Calculations on NiPd$_{3}$Ge$_{4}$ (Pm, #6) (at 2.5 GPa) with PET-OMat-S (machine-learned potential) yield an atomic volume of 15.6 A^3/atom. Calculations on trirutile Ta$_{2}$MgO$_{6}$ (at 12 GPa) with SevenNet-0 (machine-learned potential) yield an atomic volume of 11.0 A^3/atom. When Ta2MgO6 (P42/mnm) at ambient pressure is measured, the volume is 11.38 Å³/atom (diffraction). With PBEsol, we obtain for post-perovskite MgNaF$_{3}$ (input geometry: Cmc2_1, No. 36) an atomic volume of 11.1 A^3/atom. As measured, MgNaF3 (Pnma) has a volume of 11.21 Å³/atom (200 K, diffraction). With AM05, we obtain for rock salt VC an atomic volume of 8.7 A^3/atom. In experiments on it, the volume is 9.14 Å³/atom (diffraction). Calculations on NiZr$_{2}$ (I4/mcm, #140) (-2.4% biaxial strain parallel to (001)) with LDA yield an atomic volume of 16.9 A^3/atom. In experiments on unstrained NiZr2 (I4/mcm), the volume is 18.47 Å³/atom (diffraction). Calculations on SnPbSr$_{2}$O$_{6}$ (I4/m, #87) with SevenNet-0 (machine-learned potential) yield an atomic volume of 14.6 A^3/atom. Calculations on HgZnPt2F12 (P-1) with PBEsol yield an atomic volume of 12.9 A^3/atom. With r2SCAN, we obtain for PbMg5S3Se3 (Cm) (at 8 GPa) an atomic volume of 21.7 A^3/atom. Calculations on TaAlC$_{2}$ (P4/mmm, #123) with PBE yield an atomic volume of 10.6 A^3/atom. Calculations on Ni$_{2}$Cs$_{2}$Cl$_{3}$I$_{3}$ (Cm, #8) (+1% uniaxial strain parallel to [001]) with PBE yield an atomic volume of 35.2 A^3/atom. With PBEsol, we obtain for MoZrCS (P$\bar{6}$m2, #187) (-0.5% biaxial strain parallel to (0001)) an atomic volume of 13.8 A^3/atom. With PBEsol, we obtain for HfTi$_{3}$CN$_{3}$ (R3m, #160) (+3% biaxial strain parallel to (0001)) an atomic volume of 10.4 A^3/atom. Calculations on ScGaN2 (R-3m) (+0.75% uniaxial strain along [0001]) with PBE yield an atomic volume of 10.7 A^3/atom. Calculations on NiFeTe$_{2}$ (P$\bar{3}$m1, #164) (-3.6% biaxial strain parallel to (11$\bar{2}$0)) with SevenNet-0 (machine-learned potential) yield an atomic volume of 17.6 A^3/atom. Calculations on alpha-AlCuCl$_{4}$ (+1% uniaxial strain parallel to [001]) with PBEsol yield an atomic volume of 24.0 A^3/atom. Experimentally, unstrained AlCuCl4 (Pna21) has a volume of 25.06 Å³/atom (293 K, diffraction). Calculations on wurtzite GaSb (+0.5% biaxial strain parallel to (0001)) with PET-OMAD-S+D3(BJ) (machine-learned potential) yield an atomic volume of 27.7 A^3/atom.